{"compound": "Cd3Hg2Zn3S8", "space_group": "P3m1", "method": "r²SCAN", "formation energy from the elements [eV per atom]": -0.68}
{"compound": "HfLaSbO6", "space_group": "P312", "method": "SevenNet-0 (machine-learned potential)", "Hill-averaged shear modulus G_H [GPa]": 50.78, "Young's modulus E in the Hill approximation [GPa]": 134.3, "single-crystal elastic constant C11 [GPa]": 231.8, "single-crystal elastic constant C12 [GPa]": 117.0, "single-crystal elastic constant C13 [GPa]": 86.52, "single-crystal elastic constant C33 [GPa]": 141.2}
{"compound": "La4PdPS2", "space_group": "P2/m", "method": "GGA-PBEsol", "mean density of states in a window of roughly ±0.2 eV centred on E_F [states/eV per atom]": 0.556}
{"compound": "Bi2FeO6", "space_group": "Pnnm", "method": "LDA+U", "mean density of states in a window of roughly ±0.4 eV centred on E_F [states/eV per atom]": 0.290, "DOS spin polarization near E_F [%]": 13.61, "largest local spin magnetic moment μ_spin [μB]": 2.829}
{"compound": "Ag2Pd9Cr", "space_group": "P4/mmm", "system": "opposite spins on successive (100) layers", "method": "MVS", "remark": "doubtful", "net magnetic moment μ [μB per atom]": 0.00}
{"compound": "CuPt4Ti", "space_group": "F-43m", "method": "MACE-MPA-0 (machine-learned potential)", "bulk modulus [GPa]": 204}
{"compound": "P", "space_group": "Pa-3", "measured": "P (Cmce): volume 19.03 Å³/atom (293 K, diffraction)", "method": "r2SCAN+D3(BJ)", "cell volume per atom [Å^3/atom]": 35.0}
{"compound": "PtZrTiS6", "space_group": "P3m1", "system": "at p = 1 GPa", "method": "rev-vdW-DF2", "mean density of states in a window of roughly ±0.2 eV centred on E_F [states/eV per atom]": 0.144}
{"compound": "Pt5SSe4Te5", "space_group": "P3m1", "method": "r2SCAN+D3(BJ)", "formation energy from the elements [eV per atom]": -0.41}
{"compound": "PbCa2Cl6", "space_group": "P-31m", "system": "under biaxial strain of -0.75% in the (0001) plane", "method": "vdW-DF-cx", "E(ε) − E(0) [meV atom⁻¹]": 0.468, "⟨σ_∥⟩ (tension positive) [GPa]": -0.351}
{"compound": "In4BNAs4", "space_group": "R3m", "method": "r²SCAN", "volumetric mass density [g cm⁻³]": 5.720, "mean NN distance [Å]": 2.339, "cell length a [Å]": 3.981, "lattice constant c [Å]": 49.74, "mean first-shell distance at the As site [Å]": 2.490}
{"compound": "Al2Ga4As3Sb3", "space_group": "P3m1", "system": "under biaxial strain of +1.5% in the (0001) plane", "method": "r²SCAN", "cell volume per atom [Å^3/atom]": 26.5}